Calculated properties

Task: estimate the HSE06+D3(BJ)-ATM result for GaLuO3 [Cm].
Answer: calculated width of the largest electronic gap close to EF 3.558 eV and calculated ε(lowest unoccupied) − ε(highest occupied) 3.558 eV

Q: What does PBE+D3(BJ) give for a two-dimensional (2D) nanosheet of HfSeTe [P3m1] (1 layer)?
A: The N(EF) is 0.266 states/eV per atom.

Q: What does LAK give for SiGeN2O [P21] (remark: doubtful: it includes the strain energy of another functional's geometry)?
A: The mixing energy relative to Si2N2O and Ge2N2O in the Cmc21 structure is 4.284 meV per atom.

Q: What does LDA give for neutral V(Hf) in Hf2Ge [I4/mcm] (under -2% of biaxial strain in the (001) plane, 24-atom cell, Ge-rich) (remark: doubtful: it includes the strain energy of another functional's geometry)?
A: The defect formation energy is 3.2 eV.

Q: What does LDA give for the (10-10) surface of Nb2C [P-3m1] (10.9 Å film)?
A: The density of electronic states g(E) within roughly 0.2 eV on either side of the Fermi level is 0.720 states/eV per atom.

Q: What does PBEsol give for neutral V(Ge) in GeSi2N4 [Cc] (28-atom cell, from the pure elements) (remark: doubtful: it includes the strain energy of another functional's geometry)?
A: The defect formation energy is 8.6 eV.

Task: estimate the PBE result for a two-dimensional (2D) nanosheet of Ni2Cl3Br [C2/m] (2 layers).
Answer: E_vac − E_CBM 5.4 eV

Task: estimate the PBEsol result for the (11-20) surface of GaBN2 [R3m] (7.2 Å film).
Answer: IP 5.2 eV

Task: estimate the PBE result for the (10-10) surface of yuanjiangite (AuSn) (15.0 Å film).
Answer: surface energy per unit area 0.6 J/m²

Q: What does r2SCAN give for Cd2Zn4S3Te3 [Cm]?
A: The average distance between Te and its 4 nearest neighbours is 2.694 angstrom.

Q: What does r²SCAN+rVV10 give for the (10-10) surface of Ti2CN [R-3m] (5.2 Å film)?
A: The density of electronic states g(E) within roughly 0.2 eV on either side of the Fermi level is 0.593 states/eV per atom.

Task: estimate the PBEsol result for the (100) surface of Ga3SbS4 [I4/mmm] (8.1 Å film).
Answer: surface energy per unit area 0.3 J/m²

Task: estimate the MACE-MPA-0 (machine-learned potential) result for the (10-10) surface of TiCoSi [P-62m] (5.2 Å film).
Answer: surface energy per unit area 2.7 J/m²

Task: estimate the PBE result for the (111) surface of L12 PdPt3 (11.4 Å film).
Answer: surface energy per unit area 1.5 J/m²

Task: estimate the LDA result for VPtNi [Imm2].
Answer: density of electronic states g(E) within roughly 0.4 eV on either side of the Fermi level 0.868 states/eV per atom

Q: What does CHGNet 0.3.0 (machine-learned potential) give for the (11-20) surface of Ti2CSn MAX phase [P63/mmc] (6.3 Å film)?
A: The surface energy per unit area is 1.4 J/m².

Task: estimate the rev-vdW-DF2 result for a sheet of 2H-WTe2 [P63/mmc] (3 layers).
Answer: energy of cleavage 0.4 J/m²

Task: estimate the PBE result for AgIO3 [P63].
Answer: ρ_calc 5.222 g/cm^3, average nearest-neighbor distance 1.970 angstrom, unit-cell edge length a 6.008 angstrom, c-axis length 5.754 angstrom and average distance between Ag and its 6 nearest neighbours 2.511 angstrom
Experimentally, AgIO3 (orthorhombic, Pca21) has a density of 5.89 g/cm³.

Task: estimate the PBEsol result for Bi(Mg) in MgO [Fm-3m] (12.5% Bi) (remark: doubtful).
Answer: net spin magnetization integrated over the cell 0.376 Bohr magnetons and maximum atom-resolved spin moment 0.091 Bohr magnetons

Task: estimate the SevenNet-l3i5 (machine-learned potential) result for Ir(Co) in Co [Fm-3m] (1 in 27).
Answer: energy of substitution 0.1 eV

Task: estimate the PBEsol result for the (100) surface of Ti2SiGe [C2/m] (8.7 Å film).
Answer: density of electronic states g(E) within roughly 0.2 eV on either side of the Fermi level 0.739 states/eV per atom

Q: What does WC give for the (100) surface of WTiO4 [I-4m2] (7.7 Å film)?
A: The work function Φ is 3.8 eV.

Task: estimate the PET-OMat-S+D3(BJ) (machine-learned potential) result for InGa3Te2Se2 [P3m1].
Answer: G_Hill 17.18 GPa, VRH-averaged elastic modulus E 43.03 GPa, C11 73.17 GPa, C12 22.67 GPa, C13 12.07 GPa and C33 37.64 GPa

Q: What does PBEsol give for ThCr2Si2-type BaRh2As2?
A: The density of electronic states g(E) within roughly 0.2 eV on either side of the Fermi level is 0.664 states/eV per atom.

Task: estimate the r2SCAN result for the (010) surface of GaAl2P2As [Imm2] (17.8 Å film).
Answer: calculated minimum direct band gap 1.966 eV

Task: estimate the HSE06 result for HfSiZrTiO8 [Pmm2].
Answer: calculated electronic band gap 4.5 eV

Task: estimate the HSE06 result for a (001) surface slab of ZrO2 (about 8 Å thick, with S for the outermost O).
Answer: IP 7.3 eV

Task: estimate the r2SCAN result for chalcopyrite CuInSe2 [I-42d].
Answer: V/N 25 Å³ per atom
Experimentally, it has a volume of 24.24 Å³/atom (diffraction).

Task: estimate the PBE result for the (100) surface of rutile-type SiO2 (4.2 Å film).
Answer: surface energy per unit area 0.9 J/m²
Experiment gives SiO2 (phase not stated) a mean surface energy of 0.2577 J/m² (powder, filler surface in air, sum of dispersion and polar components, gravimetric wetting measurement).

Q: What does HSE06@PBE give for neutral As(Zn) in K4ZnAs2 [R-3m] (28-atom cell)?
A: The calculated ε(lowest unoccupied) − ε(highest occupied) is 0.958 eV, the net spin magnetization integrated over the cell is 1 Bohr magnetons and the maximum atom-resolved spin moment is 0.132 Bohr magnetons.

Q: What does PBEsol give for a neutral Ti-on-Pb antisite in Pb2ZrTiO6 [Pmm2] (30-atom cell, from the pure elements)?
A: The defect formation energy is -1.2 eV.

Task: estimate the PBE result for W2MoS3Se3 [Cm] (remark: doubtful: it includes the strain energy of another functional's geometry).
Answer: heat of formation -0.7 eV atom⁻¹